Calculated properties

Ti2PdNiSi4 (space group Pm), +3.6% uniaxial strain along [001] by PET-OMat-S (machine-learned potential) → total energy per atom referenced to zero strain 3.819 meV atom⁻¹, σ_uniaxial (tensile > 0) 1.904 GPa
GaAuCu₂ (space group Fm3̄m) by DFT (PBEsol) → electronic density of states near the Fermi level (within about 0.2 eV) 0.272 states/eV per atom, avg. Fermi velocity vF 11.82 10⁵ m/s
Sn₄Ge₉Si₃ (space group P3m1), +3% [0001] uniaxial strain, lateral dimensions fixed by GFN1-xTB (tight binding) → total energy per atom referenced to zero strain 8.242 meV atom⁻¹, σ_uniaxial (tensile > 0) 3.203 GPa
AlGaFeO₄ (space group Imma) by PBE+U → a 5.794 Å, b 5.998 Å, unit-cell edge length c 8.381 Å
ReMoW₂S₈ (space group P3m1), [112̄0] axis strained uniaxially by -2.4% by PBE+D3(BJ) → electronic density of states near the Fermi level (within about 0.4 eV) 0.239 states/eV per atom, total energy per atom referenced to zero strain 6.393 meV atom⁻¹, σ_uniaxial (tensile > 0) -5.111 GPa
NiCo₂Si₆ (space group I4/mmm), (001) in-plane biaxial strain of +1% by GFN1-xTB (tight binding) → volume 14 Å^3/atom
ZnSnPAs (space group Pmm2), +1% uniaxial strain along [010] by DFT (PBE) (remark: without LO-TO splitting) → highest-frequency Γ mode without LO–TO splitting 298 cm-1
TiSi (space group Cmmm), +2.25% (001) biaxial strain, out-of-plane dimension fixed by r2SCAN meta-GGA (remark: without LO-TO splitting) → highest-frequency Γ mode without LO–TO splitting 344 cm-1
Ge3Si (space group P-6m2), -1.5% uniaxial strain along [0001] by GFN1-xTB (tight binding) → theoretical bandgap energy 0.2 eV
TiSiC₂ (space group P3m1), +1.5% (0001) biaxial strain, out-of-plane dimension fixed by RPBE → directionally averaged hole effective mass (harmonic mean) 0.350 m₀
Ni₈PtFe₃ (space group Pmmm), (001) in-plane biaxial strain of +3% by DFT (PBE) → net spin moment 1.2 Bohr magnetons per atom
TiO₂ (space group P6₂22), -4.5% (112̄0) biaxial strain, out-of-plane dimension fixed by Buckingham (force field) → total energy per atom referenced to zero strain 44.75 meV atom⁻¹, average in-plane stress (σxx + σyy)/2 (tensile > 0) -7.810 GPa
LuLaO₃ (space group R3̄c) by HSE06 hybrid DFT → theoretical direct band gap 5.668 eV [experiment: LuLaO3 (Pnma): optical gap = 5.6 eV (at an unstated temperature, on a single crystal)]
TiZrPb₂O₆ (space group P4/mmm), at a pressure of 9 GPa by r2SCAN meta-GGA → theoretical direct band gap 2.007 eV
GdB₆ (space group Pm3̄m) by DFT (PBE) → volume 10 Å^3/atom [experiment: volume = 9.93 Å³/atom (diffraction)]
Al₁₂NiLu₄ (space group Im3̄m) by DFT (PBE) → highest spin moment of any atom 0.000 Bohr magnetons
1T-HfSe₂ (space group P3̄m1), -1.5% [112̄0] uniaxial strain, lateral dimensions fixed by PBEsol0 → theoretical bandgap energy 1.5 eV [experiment: unstrained HfSe2 (CdI2 type, P-3m1): band gap = 1.13 eV (indirect, optical absorption)]
AgCs₂SbCl₆ double perovskite (space group Fm3̄m), (001) in-plane biaxial strain of -1.5% by HSE06@PBE → theoretical direct band gap 3.234 eV
cubic HfO2 (space group Fm-3m) by DFT (PBEsol) → C44 71.18 GPa, Poisson's ratio (Hill) 0.304, polycrystalline P-wave velocity 6.245 km s⁻¹, transverse wave speed cT in a polycrystalline solid 3.313 km s⁻¹, θD^el 504.1 K [experiment: HfO2 (P21/c): Debye temperature = 484 K (polycrystal, from elastic constants, from sonic-resonance elastic moduli); HfO2 (phase not stated): Poisson's ratio = 0.2]
MnAs (space group P63/mmc), started as wurtzite by MACE-MPA-0 (machine-learned potential) (remark: not the ground state) → volume 21 Å^3/atom [experiment: MnAs (Pnma): volume = 16.73 Å³/atom (diffraction)]
B₅N₂As₃ (space group Imm2) by GFN1-xTB (tight binding) → directionally averaged hole effective mass (harmonic mean) 0.293 m₀, arithmetic mean of the Voigt and Reuss shear moduli 150.2 GPa, VRH-averaged elastic modulus E 362.7 GPa
SnSi₄C₅ (space group R3m) by DFT (PBEsol) → effective mass of electrons 0.39 m₀
cubic perovskite HfPbO₃ by GLLB-SC → effective mass of electrons 0.34 m₀
GaN (space group P6₃/mmc) by LAK (remark: doubtful: it includes the strain energy of another functional's geometry) → formation energy -0.3 eV/atom [experiment: GaN (P63mc): formation enthalpy = -37.7 kcal/mol (standard heat of formation extracted from N2 equilibrium pressure curve, equilibrium N2 pressure)]
alpha-GeTe (space group R3m), -0.8% biaxial strain in the (11-20) plane by PET-OMat-S (machine-learned potential) → total energy per atom referenced to zero strain 0.691 meV atom⁻¹, average in-plane stress (σxx + σyy)/2 (tensile > 0) -0.507 GPa
Al₂ZnSiO₆ (space group I4/m) by DFT-LDA → density 4.154 g cm⁻³, ⟨dNN⟩ 1.769 Å, a 5.486 Å, unit-cell edge length c 6.466 Å, Al-site bond length averaged over the 4 nearest neighbours 1.980 Å
B1 CdTe by DFT-LDA → electronic density of states near the Fermi level (within about 0.2 eV) 0.455 states/eV per atom, avg. Fermi velocity vF 5.900 10⁵ m/s
GaSc₄N₅ (space group R3̄m) by DFT (PBEsol) → volume 11 Å^3/atom
Mo₂W₂Se₇Te (space group Pm), (100) in-plane biaxial strain of -1.5% by GFN1-xTB (tight binding) (remark: doubtful: it relaxed to a cell whose proportions differ from the given one's by over 8%) → effective mass of electrons 0.69 m₀
B₃Al₂Sb₅ (space group I4̄m2), (001) in-plane biaxial strain of +1% by DFT (PBE) → a 4.005 Å, unit-cell edge length c 28.81 Å, density 4.995 g cm⁻³, ⟨dNN⟩ 2.421 Å, shortest bond length from Al to its first coordination sphere 2.630 Å, d_max from Al to its first coordination shell 2.630 Å
ZrSiO₄ (space group Cmmm) by DFT (PBEsol) → d_max from Si to its first coordination shell 1.884 Å
NiIrMn₆N₂ (space group P4/mmm) by DFT-LDA → lowest zone-center optical phonon frequency (negative if imaginary) -92.86 cm-1